First-principles data

Formula & Space group & System & Method & Remark & Result & observed \\
\hline
Nb4Ir5Zn(101) surface & P4/mmm, #123 & thickness t = 8.5 Å & r2SCAN meta-GGA & - & electron work function 4.18 eV & - \\
Hf2Mn3Ga & P63/mmc & Pb substituting for Ga, 1 in 6 & optB88-vdW & doubtful: it includes the strain energy of another functional's geometry & ΔE_sub 2.71 eV & - \\
LaPdPb(10-10) surface & P-62m, #189 & thickness t = 6.7 Å & vdW-DF3-opt2 & - & D(E) averaged from about 0.2 eV below to about 0.2 eV above EF 0.862 states/eV per atom & - \\
Hf2Fe12P7 & P-6, #174 & - & BEEF-vdW & - & D(E) averaged from about 0.4 eV below to about 0.4 eV above EF 0.774 states/eV per atom; degree of spin polarisation around EF 7.67 %; largest atomic spin magnetic moment 0.908 μB & - \\
V2MoGe6 & C222, #21 & - & MACE-MPA-0 (machine-learned potential) & - & frequency of the lowest Γ-point optical mode (negative values denote imaginary frequencies) 112.8 1/cm & - \\
Fe3Co2Ni7 & Pmmm & - & MACE-MPA-0 (machine-learned potential) & - & bulk modulus B0 200 GPa & - \\
K3NaZn2Sn2 & Pm, #6 & neutral vacancy on the Na sublattice (V_Na), 32-atom supercell & B3LYP & - & largest atomic spin magnetic moment 0.075 μB & - \\
Ca3Cu8Ga3 & P-1, #2 & neutral antisite Ga on the Cu sublattice (Ga_Cu) (next to 3 Ca, 3 Cu and 4 Ga), 28-atom supercell & r2SCAN meta-GGA & - & D(E) averaged from about 0.4 eV below to about 0.4 eV above EF 0.388 states/eV per atom & - \\
Fe2Co2Al & R-3m & (0001) surface, 8.3 Å film & r2SCAN meta-GGA & - & D(E) averaged from about 0.2 eV below to about 0.2 eV above EF 0.609 states/eV per atom; degree of spin polarisation around EF -41.62 %; largest atomic spin magnetic moment 3.008 μB & - \\
Mg4Ag5AuInHg & P2/m & - & DFT (PBEsol) & - & cell volume per atom 18.0 Å3/atom & - \\
MgIn2Se4 & Fd-3m & neutral Mg vacancy, 28-atom cell, from the pure elements & rev-vdW-DF2 & doubtful: it includes the strain energy of another functional's geometry & energy of formation 3.78 eV & - \\
calcium-intercalated graphite (CaC6) & - & - & optB86b-vdW & - & D(E) averaged from about 0.4 eV below to about 0.4 eV above EF 0.202 states/eV per atom & - \\
AgBi2S3Cl(010) surface & P2_1/m, #11 & thickness t = 9.9 Å & DFT (PBEsol) & - & E_vac − E_VBM 5.23 eV & - \\
CdHg3ZnTe5 & R3m & (11-20) surface, 9.1 Å film & DFT-LDA & - & E_vac − E_VBM 5.23 eV & - \\
Sr2PtH6(110) surface & Cmce, #64 & thickness t = 5.1 Å & rev-vdW-DF2 & doubtful: it includes the strain energy of another functional's geometry & surface energy γ 0.74 J/m² & - \\
Pt2CuAl & P4/mmm, #123 & - & DFT-LDA & - & D(E) averaged from about 0.4 eV below to about 0.4 eV above EF 0.214 states/eV per atom & - \\
TlFeSe2(100) surface & C2/m, #12 & thickness t = 5.1 Å & HSE06 hybrid DFT & - & total magnetic moment per atom 0.75 Bohr magnetons per atom & - \\
Co3Si & Fm-3m, #225 & Ge dopant on a Si site (Ge_Si), substituted fraction x = 1/8 & DFT (PBEsol) & - & ΔE_sub 0.86 eV & - \\
Ge2PtS2Te2 & - & neutral vacancy on the Pt sublattice (V_Pt) in a sheet, 35-atom supercell & DFT (PBEsol) & - & conduction band minimum below the vacuum level 5.36 eV & - \\
KAu2AsO4 & I-42m, #121 & - & DFT (PBEsol) & - & calculated Eg 0.00 eV & - \\
Ca3Ag2Zn2P4 & P-3m1 & Y substituting for Ca (next to 3 Ag, 6 P and 3 Zn), 1 in 9 & r2SCAN meta-GGA & - & ΔE_sub 0.21 eV & - \\
europium hafnate pyrochlore & - & - & r2SCAN meta-GGA & - & D(E) averaged from about 0.4 eV below to about 0.4 eV above EF 0.200 states/eV per atom; degree of spin polarisation around EF 97.29 %; largest atomic spin magnetic moment 6.067 μB & - \\
rock-salt yttrium antimonide & - & - & HSE06 hybrid DFT & - & cell volume per atom 29.6 Å3/atom & volume 29.28 Å³/atom (diffraction) \\
SrCaAg(110) surface & C2/m, #12 & thickness t = 16.1 Å & PET-MAD-S 1.6 (machine-learned potential) & - & surface energy γ 0.66 J/m² & - \\